Simulation summary

crystal  symmetry  case  functional  remark  result  lab value
ZrSiC2  R3m  -  PBE  -  volume 13.4 Å3/atom  -
CsCd4P3  R-3m  -  PBE0  -  theoretical direct band gap 1.233 eV  -
Ce3ZrO8  C2/m  -  MACE-MPA-0+D3(BJ) (machine-learned potential)  -  Voigt–Reuss–Hill shear modulus 68.85 GPa; modulus of elasticity (Hill average) 184.9 GPa; Poisson's ratio νH in the Hill approximation 0.343; longitudinal acoustic velocity (polycrystalline average) 6.451 km s⁻¹; speed of sound (shear waves, polycrystal) 3.156 km s⁻¹; ΘD (elastic) 451.1 K  -
ZnTiO3  Imma  -  CHGNet 0.3.0 (machine-learned potential)  -  lowest Γ-point phonon frequency excluding acoustic modes (imaginary reported as negative) -223.5 cm⁻¹  -
B2 CuPd  Pm-3m  -2% biaxial strain in the (001) plane  AM05  without LO-TO splitting  highest-frequency Γ mode without LO–TO splitting 241 cm⁻¹  -
cubic WO3  -  (110) biaxial strain, ε = +0.8%  HSEsol  -  theoretical electronic band gap 1.61 eV  unstrained WO3 (P21/c): band gap 2.76 eV
InGa2Sb2As  P3m1  P = 6 GPa  PET-OMat-S (machine-learned potential)  -  volume 27.0 Å3/atom  -
Li2AuP  P6_3/mmc  -  MACE-MPA-0 (machine-learned potential)  -  volume 15.6 Å3/atom  -
SrFeO2  P4/mmm  -  PET-OMat-S (machine-learned potential)  -  volume 14.3 Å3/atom  volume 13.84 Å³/atom (diffraction)
GeNi3Si4  R3  -  r2SCAN  -  density of electronic states g(E) within roughly 0.2 eV on either side of the Fermi level 0.383 states/eV per atom  -
PbZnTe2  P3m1  -  PBEsol  -  theoretical electronic band gap 0.00 eV  -
ordered InP0.6As0.4  Cm  -  r2SCAN  -  theoretical direct band gap 0.609 eV  InP0.6As0.4 (alloy, F-43m): band gap 0.93 eV (film, 4 K, photoluminescence)
NbMoS2Se2  P3m1  -  PBE+D3(BJ)  -  volume 19.2 Å3/atom  -
Bi4P2Te5Se  P3m1  +2% biaxial strain in (10-10), no Poisson relaxation  PBEsol  -  avg. NN distance rNN 2.929 Å; minimum distance from P to its nearest neighbors 2.772 Å; largest P–ligand distance in the first coordination shell 2.919 Å  -
CrMoO6  P2_1/m  (001) biaxial strain, ε = -1.5%  AM05  -  effective mass of electrons 1.31 mₑ  -
Fe3CoNi  R3m  -  PBEsol  -  formation energy per atom 0.07 eV/atom  -
Ca3SnSe4  Pmmm  -  MACE-MPA-0 (machine-learned potential)  -  volume 27.1 Å3/atom  -
ordered AlP0.5As0.5  P3m1  +3.6% shear, axes [0001] and [1-100]  PBE  doubtful  effective mass of electrons 0.41 mₑ  -
Cd7Pb  P4/mmm  -  r2SCAN  -  density of electronic states g(E) within roughly 0.2 eV on either side of the Fermi level 0.365 states/eV per atom  -
Al4PSb3  Pmm2  -  PBE  -  theoretical direct band gap 0.673 eV  -
MgHgSeTe  P3m1  -  MS2  doubtful: it includes the strain energy of another functional's geometry  formation energy per atom -0.59 eV/atom  -
Li2NiMn3O8  R-3m  (0001) biaxial strain, ε = +0.5%  LDA+U  not the ground state  maximum local spin moment 3.089 μ_B  LiNi0.5Mn1.5O4 (P4332): ordered moment 2.8 μB (for Mn, at 5 K, by neutron diffraction, on a powder)
CoCuAl2  P4/mmm  -  PBE  -  volume 12.5 Å3/atom  -
ordered W0.5Mo0.5O3  P4mm  +2.4% biaxial strain in (001), no Poisson relaxation  PET-OMat-S (machine-learned potential)  -  E(ε) − E(0) 24.34 meV/atom; average of the two in-plane principal stresses (tension taken as positive) 10.88 GPa  -